Simulation summary

In3ScSe6Y2 (010) (C2/m), 12.0 Å film
functional: MS1
ionization energy: 3.9 eV

Cu2MgO14P4Zn (C2)
functional: mBJ
net magnetic moment: 0.1 μB/atom

Nb2MnFe2Al (Cmcm)
functional: PBEsol+DMFT
largest lasting moment of a d shell in the paramagnet: 1.568 μB
largest instantaneous moment of a d shell: 2.482 μB
mass enhancement of the quasiparticles: 2.694

Al2Au2Cu3, (001) thin film, about 13 Å thick (on the ordered crystal's own axes), with In for the outermost Al
functional: DFT-r2SCAN
density of states within about 0.2 eV of the Fermi level: 0.301 states/eV per atom

CsGaSe2 (C2/c), (100) surface, 10.5 Å film
functional: DFT-PBEsol
calculated smallest direct gap: 2.160 eV

Cd5HgSSe5 (R3)
functional: DFT-HSE06
calculated widest gap near the Fermi level: 1.373 eV
calculated gap between filled and empty levels: 1.373 eV

Co8NbTa2Ti (Pmm2), neutral point defect Ti_Ta (next to 12 Co, 2 Ta and 2 Ti), 24-atom cell, from the pure elements
functional: DFT-PBEsol
formation energy: -0.2 eV

Cl6KLiMn (11-20) (P312), 9.3 Å film
functional: DFT-HSE06
net magnetic moment: 0.3 μB/atom

PSb3Te4Y8 (R-3m), neutral point defect Sb_Y (next to 3 Sb and 3 Te), 32-atom cell
functional: DFT-PBEsol
density of states within about 0.4 eV of the Fermi level: 0.398 states/eV per atom

CaIrPtSi2 (P4/nmm)
functional: PET-OMAD-S (machine-learned potential)
remark: without LO-TO splitting
highest zone-center phonon frequency: 423 cm-1

KIn2ClBr2 (I4/mmm)
functional: DFT-PBEsol
lattice constant a: 4.533 Å
lattice constant c: 19.30 Å
density: 3.885 g/cm³
mean distance to the nearest neighbour: 3.169 Å
shortest distance between two atoms: 3.131 Å

MnRh5In4 (P4/mmm), (110) surface, 8.9 Å film
functional: optB88-vdW
density of states within about 0.2 eV of the Fermi level: 0.686 states/eV per atom
spin polarisation near the Fermi level: 14.87 %
largest spin moment on one atom: 3.941 μB

C6MoSi6Ti17 (Amm2)
functional: DFT-r2SCAN
lattice constant a: 8.184 Å
lattice constant b: 9.499 Å
lattice constant c: 10.38 Å

ε-Ti2N (P42/mnm), (001) surface, 4.5 Å film
functional: DFT-PBEsol
work function: 3.5 eV

YPt2Ga, (10-10) film, about 11 Å thick (on the ordered crystal's own axes), with Ni for the outermost Pt
functional: DFT-PBEsol
density of states within about 0.2 eV of the Fermi level: 0.578 states/eV per atom

Cu2MoCl6 (R3), sheet, 2 layers
functional: rVV10
density of states within about 0.2 eV of the Fermi level: 0.563 states/eV per atom
spin polarisation near the Fermi level: 99.98 %
largest spin moment on one atom: 1.663 μB

PPt6Y2 (0001) (R-3m), 5.7 Å film
functional: r2SCAN+SOC
remark: doubtful: it includes the strain energy of another functional's geometry
surface energy: 1.1 J/m2

Cu4CrFeSn2S8 (I-4m2)
functional: MACE-MPA-0 (machine-learned potential)
formation energy: -0.3 eV/atom

CoRh (I4_1/amd)
functional: DFT-HSE06
calculated band gap: 0.0 eV

Ag2Au3Zn2 (C2/m)
functional: DFT-PBEsol
elastic Debye temperature: 198.7 K

AlCe, (110) thin film, about 9 Å thick, with Y for the outermost Ce
functional: DFT-PBEsol
net magnetic moment: 0.3 μB/atom

CeSiO4 (I41/amd)
functional: MACE-MPA-0 (machine-learned potential)
formation energy: -3.3 eV/atom
measured: formation enthalpy = -1972 kJ/mol (powder, 298 K, oxide melt solution calorimetry)

IrRuY4 (C2/c), point defect Pd_Ir, 1 in 4
functional: DFT-HSE06
density of states within about 0.4 eV of the Fermi level: 0.670 states/eV per atom

BePbS8Zn6 (Cm), neutral point defect V_Zn (site 2 of 6), 32-atom cell, from the pure elements
functional: PET-OMat-S (machine-learned potential)
formation energy: 3.1 eV